Simulation summary

AgGeMnPt in F-43m; GGA-PBEsol; atomic volume 15.3 Å³ per atom
BaO6PbZr2 in P4/mmm, ε_[100] = +1%, uniaxial; PET-MAD-S 1.6 (machine-learned potential); atomic volume 14.7 Å³ per atom
cubic NbO3Sr, (001) biaxial strain, ε = -0.5%; r²SCAN; atomic volume 13.1 Å³ per atom; vs measured: unstrained NbO3Sr (Pnma): volume 13.07 Å³/atom (diffraction)
MnP-type IrSi in Pnma; DFT-LDA; atomic volume 13.9 Å³ per atom; vs measured: volume 13.99 Å³/atom (diffraction)
C54 Si2Ti in Fddd, under 4.5 GPa pressure; LAK; atomic volume 13.7 Å³ per atom; vs measured: Si2Ti (Fddd) at ambient pressure: volume 14.14 Å³/atom (diffraction)
Co3FeMnSi3 in P-31m; GGA-PBE; atomic volume 11.8 Å³ per atom
PtS4V in P2/m, under 6 GPa pressure; PET-OMat-S (machine-learned potential); atomic volume 16.9 Å³ per atom
ordered CdSe0.25Te0.75 in P4/mmm; GGA-PBEsol; atomic volume 25.7 Å³ per atom
HfTi3O8 in C2/m; r²SCAN; atomic volume 10.9 Å³ per atom
NW in P6_3mc; r²SCAN; atomic volume 11.7 Å³ per atom; vs measured: NW (P-6m2): volume 10.23 Å³/atom (diffraction)
Ge2Si5 in Cm; GGA-PBEsol; atomic volume 20.9 Å³ per atom
C4Nb3V3 in P4mm, under 2.5 GPa pressure; r²SCAN; atomic volume 11.7 Å³ per atom
InNi2Sb in Fm-3m, under 4 GPa pressure; r²SCAN; atomic volume 15.4 Å³ per atom
cubic GaN; GGA-PBEsol; atomic volume 11.8 Å³ per atom; vs measured: GaN (P63mc): volume 11.52 Å³/atom (diffraction)
ordered Sc0.8Al0.2N in C2/m; r²SCAN; atomic volume 10.8 Å³ per atom
HfSe2TaTe2 in Cm; r2SCAN+D3(BJ); atomic volume 26.1 Å³ per atom